{"formula": "ordered NbAs0.25P0.75", "sg": "#5", "case": "(001) biaxial strain, ε = +1.5%", "xc": "optB88-vdW", "density of states within about 0.2 eV of the Fermi level [states/eV per atom]": 0.148}
{"formula": "AlBN2", "sg": "#156", "case": "[11-20], [1-100] shear strain component = +6.75%", "xc": "BLYP", "energy relative to the unstrained cell [meV/atom]": 6.503, "shear stress [GPa]": -8.959}
{"formula": "L12 Pt3Co", "case": "(001) biaxial strain, ε = -3%", "xc": "HSE06", "volume [Å³/atom]": 14.3, "experimental value": "unstrained Pt3Co (Pm-3m): volume 14.06 Å³/atom (diffraction)"}
{"formula": "Ga5InP3As3", "sg": "#156", "case": "in the InGa5P3Sb3 lattice", "xc": "r2SCAN", "remark": "without LO-TO splitting", "top optical phonon [cm-1]": 324}
{"formula": "Al3NiIr2Ti3", "sg": "#189", "xc": "PBEsol", "volume [Å³/atom]": 14.5}
{"formula": "Al2Ag2Mg", "sg": "#12", "case": "at a pressure of 1.5 GPa", "xc": "HSE06", "density of states within about 0.2 eV of the Fermi level [states/eV per atom]": 0.200}
{"formula": "PtSnS4", "sg": "#164", "case": "+1.5% uniaxial strain parallel to [1-100]", "xc": "r²SCAN+D3(BJ)", "lattice constant a [Å]": 3.635, "lattice constant c [Å]": 11.06, "density [g/cm³]": 5.852, "mean distance to the nearest neighbour [Å]": 2.476, "shortest distance from Pt to its first shell of neighbours [Å]": 2.400, "longest distance from Pt to its first shell of neighbours [Å]": 2.411}
{"formula": "Au2RbKCs2P2", "sg": "#6", "case": "at a pressure of 4 GPa", "xc": "evGW@r²SCAN", "theoretical smallest direct gap [eV]": 1.675}
{"formula": "IrRuY", "sg": "#74", "case": "(001) biaxial strain, ε = -1.5%", "xc": "PBEsol+DMFT", "largest lasting moment of a d shell in the paramagnet [μB]": 0.168, "largest instantaneous moment of a d shell [μB]": 1.555, "mass enhancement of the quasiparticles": 1.127}
{"formula": "TiSnO4", "sg": "I-4m2", "xc": "LDA", "energy of mixing from TiO2 and SnO2 in the I41/amd structure [meV/atom]": 41.72}
{"formula": "Cu5Ag", "sg": "#47", "xc": "BEEF-vdW", "volume [Å³/atom]": 13.4}
{"formula": "SnTaSSe3", "sg": "#156", "xc": "HSE06", "theoretical band gap [eV]": 0.00}
{"formula": "TaSi4C5", "sg": "#156", "xc": "MACE-MPA-0 (machine-learned potential)", "remark": "without LO-TO splitting", "top optical phonon [cm-1]": 827}
{"formula": "Ti2Ag2InGa", "sg": "P-6m2", "xc": "PET-OMAD-S (machine-learned potential)", "shear modulus (Hill average) [GPa]": 44.85, "Young's modulus (Hill average) [GPa]": 118.2, "elastic constant C11 [GPa]": 193.2, "elastic constant C12 [GPa]": 100.0, "elastic constant C13 [GPa]": 60.54, "elastic constant C33 [GPa]": 156.7}
{"formula": "B3PAsSb", "sg": "#44", "case": "at a pressure of 6 GPa", "xc": "B1WC", "theoretical smallest direct gap [eV]": 1.327}
{"formula": "PbMgCd2Zn2Se6", "sg": "Cm", "xc": "GW (G0W0 from r²SCAN)", "theoretical band gap [eV]": 2.53}